First-principles data

formula	symmetry	case	measured	method	remark	result
rhombohedral CrCl3	R-3	-	ordered moment 2.86 μB (single crystal, for Cr, 5.5 K, single-crystal neutron diffraction)	r2SCAN+rVV10	-	largest spin moment on one atom 2.955 μB
La2NiCuGe2	No. 187	-	-	DFT-PBEsol	-	lattice constant a 4.161 Å; lattice constant c 8.392 Å; density 7.197 g/cm³; mean distance to the nearest neighbour 2.649 Å; shortest distance from Ge to its first shell of neighbours 2.402 Å; longest distance from Ge to its first shell of neighbours 2.402 Å
Zr2S	P63/mmc	-	-	DFT (LDA)	-	density of states within about 0.2 eV of the Fermi level 0.452 states/eV per atom
Hg2Mg3S4Se	No. 160	+3% shear, axes [11-20] and [0001]	-	SCAN+rVV10	-	hole mass (harmonic mean over directions) 0.322 m_e
CdSnZn2Te4	No. 82	+1.5% biaxial (001) strain at constant perpendicular cell length	-	DFT-PBEsol	-	calculated smallest direct gap 1.301 eV
Mn5Ni	No. 194	-	-	DFT-r2SCAN	doubtful	calculated band gap 0.00 eV
CuCo2CrO4	No. 12	-	-	DFT-PBEsol	-	shortest distance from Cu to its first shell of neighbours 1.870 Å; longest distance from Cu to its first shell of neighbours 1.870 Å
Pt5Ni2	No. 139	+1.5% axial strain along [110] at fixed cross-section	-	DFT-HSE06	doubtful: the cells may be in different spin or electronic states, so their differences needn't come from the stated change	density of states within about 0.2 eV of the Fermi level 0.543 states/eV per atom; spin polarisation near the Fermi level -45.53 %; largest spin moment on one atom 1.096 μB; energy relative to the unstrained cell -0.764 meV/atom; uniaxial stress, positive in tension 2.763 GPa